DFT results

[r²SCAN] CuLi14MnO9 [P3], +3% biaxial strain parallel to (0001), zero out-of-plane strain (remark: doubtful: the run may have ended in a false, metastable or unconverged electronic or spin state): magnetic moment = 0.21 μB per atom
[PBEsol] cobalt metastannate (CoSnO3) [R-3], -1% [0001] uniaxial strain: magnetic moment = 0.60 μB per atom
[HSE06] Ti3MoRu3Co [P4mm], +3% biaxial strain in the (100) plane, other dimensions held: magnetic moment = 0.31 μB per atom
[HSE06] MoSe6VW [P3m1], in the unit cell of NbWMoSe6: magnetic moment = 0.11 μB per atom
[SCAN] Ba3IrO6 [C2/m]: magnetic moment = 0.00 μB per atom
[mBEEF] UBiTe [P4/nmm]: magnetic moment = 0.93 μB per atom; vs measured: saturation moment per atom 0.7333 μB (single crystal, along c, 2 K, VSM magnetisation against field)
[vdW-DF-C09] CuMnO2 [R-3m]: magnetic moment = 1.00 μB per atom
[PBEsol+SOC] triiron aluminide (Fe3Al) [Fm-3m]: magnetic moment = 1.47 μB per atom; vs measured: saturation moment per atom 1.3 μB
[r²SCAN] Bi2FeO9Sr3 [P-3m1]: magnetic moment = 0.30 μB per atom
[r²SCAN+rVV10] CoMn2N [P-6m2] (remark: doubtful: the run may have ended in a false, metastable or unconverged electronic or spin state): magnetic moment = 0.93 μB per atom
[PBEsol] Fe2C [I4/mcm], at 4 GPa: magnetic moment = 1.03 μB per atom; vs measured: Fe2C (ε) at ambient pressure: saturation moment per atom 1.15 μB
[PBEsol] Co3Ir3W2 [Pm]: magnetic moment = 0.12 μB per atom
[OFR2] Mn3Ge [Pm-3m], spins parallel: magnetic moment = 1.36 μB per atom; vs measured: Mn3Ge (D0_22, I4/mmm): saturation moment per atom 0.23 μB (298 K, composition Mn3.4Ge)
[r²SCAN] AgTi [I41/amd]: magnetic moment = 0.82 μB per atom
[HSE06] Ba2MnSe4 [Fmmm], -3% [100] uniaxial strain (remark: not the ground state): magnetic moment = 0.00 μB per atom
[optB88-vdW] FeGeMn [Pmmn], +2.4% isotropic strain within the (001) plane: magnetic moment = 1.61 μB per atom